DFT results

ScGaAlN3 [I4mm] by vdW-DF-C09 -> volume 10 Å³ per atom
FePt3B2 [Fmm2] by PBEsol -> volume 11 Å³ per atom
InGaSe2 [C2/c] by r2SCAN -> volume 27 Å³ per atom
NaCrTiS4 [Cm], under 10 GPa pressure by MACE-MPA-0 (machine-learned potential) -> volume 17 Å³ per atom
Y2CdCu [P4/mmm] by HSE06 -> volume 24 Å³ per atom
titanium monocarbide (TiC) [P-6m2] by LAK -> volume 11 Å³ per atom [experiment: TiC (Fm-3m): volume = 10.13 Å³/atom (diffraction)]
beta-disodium disulfide, biaxially strained by +2% in the (0001) plane by LDA -> volume 21 Å³ per atom [experiment: unstrained NaS (R-3m): volume = 26.23 Å³/atom (diffraction)]
La4AsPI4 [C2/m] by vdW-DF3-opt1 -> volume 35 Å³ per atom
Mg2CdHgSe4 [Pm], +1.5% biaxial strain in the (100) plane by PBEsol -> volume 29 Å³ per atom
WNi3 [Pm-3n] by HSE06 -> volume 12 Å³ per atom
HfIn3N4 [Pm-3m], biaxially strained by +0.8% in the (110) plane by PBEsol -> volume 13 Å³ per atom
Mg2ScCu [P4mm] by PET-OMat-S (machine-learned potential) -> volume 20 Å³ per atom